c-trizirconium tetranitride, +1% biaxial strain in the (001) plane by HSE → average volume per atom 11.1 Å^3/atom; vs expt.: unstrained Zr3N4 (I-43d): volume 10.94 Å³/atom (diffraction)
cubic monocalcium silicate perovskite (Pm-3m, #221) by B1WC → average volume per atom 9.0 Å^3/atom; vs expt.: CaSiO3 (P-1): volume 13.23 Å³/atom (diffraction)
CrIr5 (Cmmm) by r²SCAN → average volume per atom 13.9 Å^3/atom
RhV (Cmmm, #65) by GGA-PBEsol → softest optical mode frequency at q = 0 (negative if unstable) 140.3 cm⁻¹
hafnium triselenide (P2_1/m, #11), -1.5% biaxial strain in the (001) plane, other dimensions held by r2SCAN+D3(BJ) → theoretical band gap 0.26 eV; vs expt.: unstrained HfSe3 (P21/m): band gap 1.02 eV
AlInO2 (P6_3/mmc, #194) by vdW-DF2 → c44 41.99 GPa, ν_VRH 0.239, longitudinal acoustic velocity (polycrystalline average) 6.041 km/s, vt (polycrystal) 3.538 km/s, elastic Debye temperature θD 495.3 K
ScTaO4 (I-4m2), -0.75% uniaxial strain along [001] by GGA-PBEsol → theoretical smallest valence-to-conduction band gap at the same k-point 2.963 eV
HfTi2GeO8 (C2/m) by PBE0 → theoretical smallest valence-to-conduction band gap at the same k-point 4.150 eV
CdZn2MgS3Se (Cm, #8) by PET-OMAD-S (machine-learned potential) → isotropic shear modulus μ (Hill approximation) 22.70 GPa, Young's modulus (Voigt–Reuss–Hill average) 60.80 GPa, maximum zone-centre vibrational frequency of the computational cell 331.6 cm⁻¹, energy relative to the composition-weighted average of MgCd3S3Se and MgZn3S3Se in their Cm forms 8.748 meV atom⁻¹, ν_VRH 0.339, longitudinal acoustic velocity (polycrystalline average) 4.732 km/s
diphosphorus trisulfide (P2_1/c, #14), on the lattice of As2S3 by r2SCAN+D3(BJ) → ⟨dNN⟩ 2.149 Å, ⟨dNN⟩ (P site, 3-fold coordination) 2.162 Å
ceria (cerium(IV) oxide) by PBEsol+D3(BJ) → average volume per atom 12.9 Å^3/atom; vs expt.: volume 13.20 Å³/atom (diffraction)
Ag2LiSi (Fm-3m, #225), on the lattice of LiCu2Si by HSE → density of states within about 0.2 eV of the Fermi energy 0.168 states/eV per atom, average Fermi velocity 14.44 10⁵ m/s
MgCa4Ba (P4/mmm, #123) by r²SCAN → average volume per atom 42.8 Å^3/atom
CaAuLi (Imm2) by OFR2 → density of states within about 0.2 eV of the Fermi energy 0.475 states/eV per atom
AsPS3 (Pc, #7) by HISS+SOC → theoretical band gap 3.32 eV
HgCu2GeSe2Te2 (Fmm2, #42), +1.6% biaxial strain in the (010) plane by HSE → energy relative to the unstrained structure 4.065 meV atom⁻¹, direction-averaged in-plane stress σip (positive for tension) 1.536 GPa